Simulation summary

With HSE06 hybrid DFT, we obtain for Mg$_2$NiZn$_3$ in R$\bar{3}$m, #166 a volume of 15.4 Å^3/atom.
Calculations on c-ZrO$_2$ with r2SCAN meta-GGA yield a volume of 11.0 Å^3/atom. Measurements on it find a volume of 10.99 Å³/atom (diffraction).
Calculations on Nb$_3$CN$_2$ in Cm, #8 with DFT (PBEsol) yield a B$_0$ of 320 GPa.
With HSE06 hybrid DFT, we obtain for CaZrHf$_2$O$_7$ in C2, #5 ((001) in-plane biaxial strain of -1%) a computed minimum vertical band gap of 6.324 eV, an E$_{strain}$ of 1.961 meV/atom and an average in-plane normal stress (+ tensile, − compressive) of -2.056 GPa.
With MS-PBEl, we obtain for GdSnO in P4/nmm a magnetic moment per atom of 2.33 μ_B/atom.
Calculations on SrCaAsI in R3m with LAK yield a computed bandgap energy of 2.06 eV.
Calculations on AgPt in P4/nmm with HSE06 hybrid DFT yield a volume of 16.2 Å^3/atom.
Calculations on ZnBi$_2$ZrO$_6$ in R3, #146 with SevenNet-0 (machine-learned potential) yield an elastic constant C$_{44}$ of 19.92 GPa, a Poisson's ratio (Voigt–Reuss–Hill average) of 0.392, a polycrystalline longitudinal sound velocity of 3.542 km/s, a transverse elastic wave velocity in the polycrystal of 1.492 km/s and a Debye temperature (elastic) of 207.3 K.
With r2SCAN meta-GGA, we obtain for AlBN$_2$ in Pmn2$_1$, #31 ((100) in-plane biaxial strain of +3%) a longest N–X distance (X = first-shell neighbor) of 1.921 Å and an out-of-plane strain normal to (100) of -1.266 %.
Calculations on CuAl$_4$ in R$\bar{3}$m, #166 with SevenNet-l3i5 (machine-learned potential) (remark: without LO-TO splitting) yield an ω$_{max}$(Γ) of 314 cm^-1.
With HSE06 hybrid DFT, we obtain for InGaAl2N4 in C2/m a lattice constant a of 9.981 Å, a b lattice parameter of 2.991 Å, a c-axis length of 5.218 Å, a ρ$_{calc}$ of 6.375 g/cm^3, an average nearest-neighbor distance of 2.051 Å and a conventional unit cell angle β of 99.93 °.
With r2SCAN meta-GGA, we obtain for LuTi$_2$Al$_2$Ga$_2$ in Imm2, #44 a volume of 17.4 Å^3/atom.